First-principles data

Crystal & Symmetry & Case & Method & Energy of formation [eV/atom] & measured \\
\hline
SnW5Ta6Sb & P4mm & - & DFT (PBEsol) & -0.06 & - \\
Ni2MnGa & Fm-3m & - & r2SCAN meta-GGA & -0.38 & formation enthalpy = -119.2 kJ/mol (298 K, direct reaction calorimetry) \\
AuRuTe4 & P2/m & - & r²SCAN+rVV10 & -0.17 & - \\
HgSbAs & R3m & - & r²SCAN+D4 & 0.06 & - \\
TaSrK2O4F & Pnma & - & r2SCAN meta-GGA & -2.97 & - \\
Cs3ZrNbAs4 & P212121 & - & r2SCAN meta-GGA & -0.73 & - \\
Ni7Mg3B2C & Cm & NM calculation & r2SCAN meta-GGA & -0.17 & - \\
Al6RbSi2F27 & C2 & - & r2SCAN meta-GGA & -3.69 & - \\